{"compound": "tetragonal Mg4GaSn3", "space_group": "No. 123", "system": "neutral Sn vacancy (site 2 of 2), 32-site supercell", "method": "hybrid DFT (HSE06)", "remark": "doubtful", "density of states N(E) averaged over approximately EF ± 0.4 eV [states/eV per atom]": 0.368}
{"compound": "monoclinic PdSeO3", "space_group": "No. 12", "system": "two-dimensional crystal, number of layers: 1", "method": "optB86b-vdW", "ionisation energy [eV]": 4.90}
{"compound": "hexagonal KBaSb", "space_group": "No. 194", "method": "hybrid DFT (HSE06)", "theoretical direct band gap [eV]": 0.979, "harmonic average of the effective mass of holes over crystal directions [m_0]": 0.195}
{"compound": "tetragonal Tl4InBr5", "space_group": "No. 87", "method": "DFT-PBEsol", "wavenumber of the lowest-lying optical phonon at the Brillouin zone centre (negative if imaginary) [cm⁻¹]": 13.16}
{"compound": "monoclinic InSe", "space_group": "No. 8", "method": "MACE-MPA-0+D3(BJ) (machine-learned potential)", "volume [Å³ per atom]": 30.2}
{"compound": "MgSn2HgTe4", "space_group": "P2/m", "system": "neutral Sn vacancy (site 2 of 2), 32-atom cell, from the pure elements", "method": "DFT-PBEsol", "defect formation enthalpy ΔHf [eV]": 0.52}
{"compound": "orthorhombic Ru3GaAl2", "space_group": "No. 65", "system": "neutral antisite Ga on the Al sublattice, 24-site supercell", "method": "DFT (r2SCAN)", "density of states N(E) averaged over approximately EF ± 0.4 eV [states/eV per atom]": 0.732}
{"compound": "hexagonal CaNi2Ga", "space_group": "No. 194", "system": "(10-10) surface, 3.5 Å thin film", "method": "HISS", "work function [eV]": 3.13}
{"compound": "tetragonal CdSe", "space_group": "No. 136", "method": "B1WC", "theoretical E_gap [eV]": 1.67, "measured": "CdSe (phase not stated): band gap = 1.74 eV (direct, approximate)"}
{"compound": "monoclinic ordered In0.4Ga0.6P0.8Sb0.2", "space_group": "No. 8", "system": "Se replacing P (site 4 of 4), 1/12 substitution", "method": "DFT (r2SCAN)", "a-axis lattice constant [angstrom]": 7.134, "unit cell dimension b [angstrom]": 4.118, "c [angstrom]": 16.87, "mean distance between the dopant and its 4 nearest neighbours [angstrom]": 2.673, "per-atom volume change ΔV/V0 [%]": 1.652}
{"compound": "cubic ordered Mo3Sb0.5As0.5", "space_group": "No. 200", "method": "SG4", "polycrystalline P-wave velocity [km s⁻¹]": 6.090, "aggregate shear-wave velocity VS [km s⁻¹]": 3.144, "Debye temperature ΘD from the average sound velocity [K]": 420.1}
{"compound": "MgIr8", "space_group": "I4/mmm", "method": "r²SCAN+D3(BJ)", "volume [Å³ per atom]": 14.2}
{"compound": "In2Al3P5", "space_group": "R3m", "method": "revTPSS", "theoretical E_gap [eV]": 1.10}
{"compound": "cubic ordered CsCl0.75Br0.25", "space_group": "No. 221", "system": "neutral Cs vacancy (next to 2 Br and 4 Cl), 32-site supercell", "method": "r²SCAN+rVV10", "theoretical largest energy gap near the Fermi level [eV]": 5.276, "theoretical occupied-unoccupied gap [eV]": 0.000}
{"compound": "monoclinic ordered In0.2Ga0.8As0.2Sb0.8", "space_group": "No. 8", "method": "DFT (r2SCAN)", "a-axis lattice constant [angstrom]": 14.33, "unit cell dimension b [angstrom]": 4.333, "c [angstrom]": 10.62}
{"compound": "Y3Pd2Sn3", "space_group": "P-62m", "method": "DFT-PBEsol", "density of states N(E) averaged over approximately EF ± 0.2 eV [states/eV per atom]": 0.512}
{"compound": "La4Ni3Pb4", "space_group": "R3", "system": "neutral Ni-on-Pb antisite (7-fold site), 33-atom cell", "method": "SG4", "density of states N(E) averaged over approximately EF ± 0.4 eV [states/eV per atom]": 0.782}
{"compound": "rhombohedral CuFeSb", "space_group": "No. 160", "system": "(11-20) surface, 4.1 Å thin film", "method": "DFT (r2SCAN)", "mean nearest-neighbour distance [angstrom]": 2.498, "vertical distance between the film's topmost and bottommost nuclei [angstrom]": 2.949, "minimum interatomic distance [angstrom]": 2.412}
{"compound": "tetragonal Cs10AgAuO4Te2", "space_group": "No. 139", "method": "DFT (r2SCAN)", "remark": "doubtful", "effective mass of electrons [m_0]": 0.62}
{"compound": "cubic MnCoPtAl", "space_group": "No. 216", "system": "(110) surface, 6.3 Å thin film", "method": "DFT (r2SCAN)", "density of states N(E) averaged over approximately EF ± 0.2 eV [states/eV per atom]": 0.436, "maximum local spin moment [Bohr magnetons]": 4.022}
{"compound": "cubic Na2MnH6", "space_group": "No. 225", "method": "LDA (VWN)", "magnetization M [μB/atom]": 0.33}
{"compound": "CaPS3", "system": "C replacing P in a sheet, 1/6 substitution", "method": "hybrid DFT (HSE06)", "a-axis lattice constant [angstrom]": 6.542, "thickness between the outermost atoms [angstrom]": 3.365, "relative variation of the area per atom [%]": -0.554}
{"compound": "β-Si3N4", "space_group": "No. 176", "system": "Ir replacing Si, 1/18 substitution", "method": "HISS", "theoretical largest energy gap near the Fermi level [eV]": 2.418, "theoretical occupied-unoccupied gap [eV]": 2.418, "total spin moment per cell [Bohr magnetons]": 1, "maximum local spin moment [Bohr magnetons]": 0.425, "measured": "undoped Si3N4 (amorphous): band gap = 5.0 eV (298 K)"}
{"compound": "monoclinic Nb9Te16Se2", "space_group": "No. 8", "system": "far configuration", "method": "DFT-PBEsol", "density of states N(E) averaged over approximately EF ± 0.4 eV [states/eV per atom]": 0.412, "energy change ΔE on forming the pair from isolated defects [eV]": -0.088}
{"compound": "4H-ZnS", "method": "HISS", "theoretical largest energy gap near the Fermi level [eV]": 3.994, "theoretical occupied-unoccupied gap [eV]": 3.994, "measured": "band gap = 3.85 eV (4H)"}
{"compound": "trigonal Nb2W2Mo3C7", "space_group": "No. 156", "system": "P replacing C (site 1 of 7), P doping level: 4.76%", "method": "hybrid DFT (HSE06)", "density of states N(E) averaged over approximately EF ± 0.4 eV [states/eV per atom]": 0.252}
{"compound": "monoclinic Zr2TiSn2Se10", "space_group": "No. 12", "system": "neutral antisite Ti on the Zr sublattice, 30-site supercell", "method": "r²SCAN+D3(BJ)", "mean radial shift ⟨Δr⟩ of the defect's first neighbours (negative if inward) [angstrom]": -0.102, "maximum change in position of a host atom [angstrom]": 0.122}
{"compound": "monoclinic Sb2SSe2", "space_group": "No. 8", "method": "DD-r²SCANH", "theoretical E_gap [eV]": 0.68, "measured": "Sb2SSe2 (alloy, Pnma): band gap = 1.25 eV (nanostructure, optical absorption)"}
{"compound": "In6GaP4As3", "space_group": "Cm", "system": "neutral As vacancy (site 1 of 3), 28-atom cell", "method": "hybrid DFT (HSE06)", "theoretical largest energy gap near the Fermi level [eV]": 0.511, "theoretical occupied-unoccupied gap [eV]": 0.000}
{"compound": "rock salt BaO", "system": "Ce replacing Ba, Ce doping level: 12.5%", "method": "DFT-PBEsol", "remark": "doubtful: the moment doesn't fit the electron count, so bands are partly filled on this k-mesh", "total spin moment per cell [Bohr magnetons]": 0.956, "maximum local spin moment [Bohr magnetons]": 0.659}
{"compound": "MnRuCoSi", "space_group": "F-43m", "system": "(110) surface, 4.0 Å film", "method": "MACE-MPA-0 (machine-learned potential)", "surface energy [J/m2]": 1.79}
{"compound": "tetragonal HfTa2Al2", "space_group": "No. 127", "system": "(100) surface, 10.7 Å thin film", "method": "HISS", "theoretical E_gap [eV]": 0.00}